PdSe [P4$_2$/mmc], at 6 gigapascals by r²SCAN => average volume per atom 20.5 Å3/atom; vs experiment: PdSe (P42/mbc) at ambient pressure: volume 19.50 Å³/atom (153 K, diffraction)
In$_2$PbBr$_6$ [R3] by vdW-DF2 => average volume per atom 39.5 Å3/atom
Na$_4$Ba$_3$SrAs$_4$ [P$\bar{4}$3m] by r²SCAN => average volume per atom 34.0 Å3/atom
Ti$_2$AgZnGa$_2$ [P$\bar{6}$m2], at 12 gigapascals by HSE => average volume per atom 14.6 Å3/atom
I$_2$Br [C2] by LDA => average volume per atom 35.8 Å3/atom
NbRh$_2$ [Fd$\bar{3}$m] by GGA-PBEsol => average volume per atom 15.2 Å3/atom
Ba$_6$MgZnO$_8$ [R32] by r2SCAN+D4 => average volume per atom 18.6 Å3/atom
MgAl$_2$TiO$_6$ [R3], [0001] axis strained uniaxially by -3.6% by HSE => average volume per atom 9.0 Å3/atom